First-principles data

bismuth antimonate (space group No. 115), P = 15 GPa / PW91 / density of states within about 0.2 eV of the Fermi energy: 0.145 states/eV per atom
Zr₂AlN (space group No. 194), (0001)-plane biaxial strain: +1% / DFT (PBE) / density of states within about 0.2 eV of the Fermi energy: 0.390 states/eV per atom / strain energy per atom: 2.645 meV per atom / average of the two in-plane principal stresses (tension taken as positive): 2.705 GPa
Bi₃Se₄ (space group No. 166), -0.8% strain applied along the [1-100] axis / DFT-LDA / density of states within about 0.2 eV of the Fermi energy: 0.409 states/eV per atom / tension-positive uniaxial stress: 0.073 GPa
zinc diselenide (space group No. 194) / revPBE+D3(BJ) (remark: doubtful) / density of states within about 0.2 eV of the Fermi energy: 0.621 states/eV per atom
HfTi₃Si₃Ge (space group No. 6), +1% strain applied along the [001] axis / rev-vdW-DF2 / density of states within about 0.2 eV of the Fermi energy: 0.318 states/eV per atom
molybdenum ditelluride, two-dimensional crystal, in-plane uniaxial ε = +2%, ⊥ shortest lattice translation, other dimensions kept constant / DFT (PBE) (remark: doubtful) / density of states within about 0.2 eV of the Fermi energy: 0.227 states/eV per atom
Au₃Zn₃As₂ (space group No. 25) / rSCAN / density of states within about 0.2 eV of the Fermi energy: 0.302 states/eV per atom
Ge₈SiC (space group No. 44), +2.25% [100]/[010] shear strain / DFT (PBE) / density of states within about 0.2 eV of the Fermi energy: 0.107 states/eV per atom / strain energy per atom: 1.288 meV per atom / tangential stress: 0.872 GPa
CaCuO₂ (space group No. 63), in the unit cell of SrCuO₂ / DFT (PBE) / density of states within about 0.2 eV of the Fermi energy: 0.193 states/eV per atom
Si₄CGe₃ (space group No. 38), -1.5% strain applied along the [100] axis / DFT (PBE) / density of states within about 0.2 eV of the Fermi energy: 0.111 states/eV per atom
L12 NbCo₃ (space group No. 221), P = 7.5 GPa / DFT-LDA / density of states within about 0.2 eV of the Fermi energy: 0.967 states/eV per atom / ⟨v_F⟩: 2.779 10⁵ m/s / G_VRH: 160.3 GPa / Young's modulus (Voigt–Reuss–Hill average): 411.3 GPa / C11: 468.9 GPa / C12: 238.4 GPa
Nb3Au (space group Pm-3n) / DFT (PBEsol) / density of states within about 0.2 eV of the Fermi energy: 1.431 states/eV per atom
Mn3SnC (space group Pm-3m) / DFT (PBE) / density of states within about 0.2 eV of the Fermi energy: 0.806 states/eV per atom / spin polarization P close to the Fermi level: -35.85 % / maximum local spin moment: 1.120 μ_B; vs experiment: ordered moment 2.5 μB (cubic antiperovskite, for Mn, 6 K, neutron powder diffraction)
Zn₂SbBr (space group No. 156), +1% strain applied along the [1-100] axis / PBE+D3(BJ) / density of states within about 0.2 eV of the Fermi energy: 0.150 states/eV per atom / strain energy per atom: -0.184 meV per atom / tension-positive uniaxial stress: -0.152 GPa
Co4NiAl5 (space group P4/m), -1.2% biaxial strain in the (001) plane / DFT (PBEsol) / density of states within about 0.2 eV of the Fermi energy: 0.590 states/eV per atom / spin polarization P close to the Fermi level: 16.54 % / maximum local spin moment: 0.153 μ_B / strain energy per atom: 2.322 meV per atom / average of the two in-plane principal stresses (tension taken as positive): -2.422 GPa
V₃Co₂NiSi₃ (space group No. 156) / r2SCAN meta-GGA (remark: doubtful: the cell's symmetry or starting geometry may have kept it from a lower structure) / density of states within about 0.2 eV of the Fermi energy: 0.321 states/eV per atom / spin polarization P close to the Fermi level: 88.18 % / maximum local spin moment: 0.802 μ_B
MAX-phase Ti₂GaC, +3.6% [0001]/[11-20] shear strain / DFT (PBEsol) / density of states within about 0.2 eV of the Fermi energy: 0.333 states/eV per atom / strain energy per atom: 6.129 meV per atom / tangential stress: 4.039 GPa
ordered NbS₀.₅Se₁.₅ (space group No. 156) / rVV10 / density of states within about 0.2 eV of the Fermi energy: 0.931 states/eV per atom
Sr₂TiNbO₆ (space group No. 123) / r2SCAN meta-GGA / density of states within about 0.2 eV of the Fermi energy: 0.192 states/eV per atom
FeSiAs (space group No. 216) / WC / density of states within about 0.2 eV of the Fermi energy: 0.717 states/eV per atom / ⟨v_F⟩: 3.721 10⁵ m/s
B2 ruthenium aluminide (space group No. 221), in the unit cell of RuGa / DFT (PBEsol) / density of states within about 0.2 eV of the Fermi energy: 0.851 states/eV per atom / ⟨v_F⟩: 5.245 10⁵ m/s
Sr₂MoTiO₆ (space group No. 123) / PBEsol+U / density of states within about 0.2 eV of the Fermi energy: 0.216 states/eV per atom
In₂AlNAs₂ (space group No. 44), +2.4% [001]/[010] shear strain / DFT-LDA / density of states within about 0.2 eV of the Fermi energy: 0.096 states/eV per atom / strain energy per atom: 1.530 meV per atom / tangential stress: 0.983 GPa
ordered GaP₀.₅Sb₀.₅ (space group No. 123), in the unit cell of In₂PSb / MS2 / density of states within about 0.2 eV of the Fermi energy: 0.674 states/eV per atom / ⟨v_F⟩: 7.056 10⁵ m/s